First-principles data

At the HSE06 level, BeCdZnTe₃ (space group P3m1, trigonal) shows a calculated smallest direct gap of 2.064 eV.
According to HSE06@PBE, a (111)-oriented antifluorite magnesium germanide surface (slab thickness = 14.7 Å) has a calculated smallest direct gap of 1.379 eV. Experiment gives bulk Mg2Ge (antifluorite, Fm-3m) a smallest direct gap of 1.64 eV (E0 transition at k = 0, tentative assignment, electroreflectance).
At the HISS level, a (110)-oriented film of Ca₃SnSe₄ (slab thickness ca. 12 Å, Miller indices {100} referred to the underlying cubic lattice) shows a calculated smallest direct gap of 1.890 eV.
At the HSEsol level, a (010)-oriented lithium metatitanate surface (space group C2/c, monoclinic) (slab thickness = 12.8 Å) shows a calculated smallest direct gap of 3.373 eV.
According to HSE06, a (11-20)-oriented LuTlS₂ surface (space group R-3m, rhombohedral) (slab thickness = 7.7 Å) has a calculated smallest direct gap of 2.819 eV.
According to TASK, a (010)-oriented InAlTe₃ surface (space group Cc, monoclinic) (slab thickness = 12.9 Å) has a calculated smallest direct gap of 1.824 eV.
At the HSE06 level, NiAs-type MgSe (space group P63/mmc) shows a calculated smallest direct gap of 3.401 eV. Experiment gives MgSe (zinc blende, F-43m) a band gap of 4.05 eV (300 K).
According to HSE06, a (11-20)-oriented MgZn₃Se₃Te surface (space group P3m1, trigonal) (slab thickness = 10.3 Å) has a calculated smallest direct gap of 2.573 eV.
According to HSE06+D3, a 2D sheet of LaFAt₂ (space group R3m, rhombohedral) (thickness of 4 layers) has a calculated smallest direct gap of 3.105 eV.
According to BEEF-vdW, Ti₃Pt₂NiSi₃ (space group Imm2, orthorhombic) has a calculated smallest direct gap of 0.897 eV.
According to HSE06, a (100)-oriented AlBN₂ surface (space group P-4m2, tetragonal) (slab thickness = 9.8 Å) has a calculated smallest direct gap of 3.741 eV.
According to HSE06, a (010)-oriented M-fergusonite lutetium niobate surface (slab thickness = 16.2 Å) has a calculated smallest direct gap of 5.010 eV.
At the PBEsol+D3 level, a (100)-oriented In₄PAs₃ surface (space group Pmn2₁, orthorhombic) (slab thickness = 8.5 Å) shows a calculated smallest direct gap of 0.924 eV.
At the r2SCAN level, a (11-20)-oriented TlCdInBr₆ surface (space group P312, trigonal) (slab thickness = 3.5 Å) shows a calculated smallest direct gap of 3.893 eV.
At the r2SCAN level, the (001) surface of TlHgCl3 (space group Pnma) (13.9 Å film) shows a calculated smallest direct gap of 3.277 eV. When bulk TlHgCl3 (Pnma) is measured, the band gap is 2.74 eV (single crystal, 292 K, optical absorption edge).
According to PBEsol, a (100)-oriented Rb₂TlBr₃ surface (space group Immm, orthorhombic) (slab thickness = 9.5 Å) has a calculated smallest direct gap of 3.514 eV.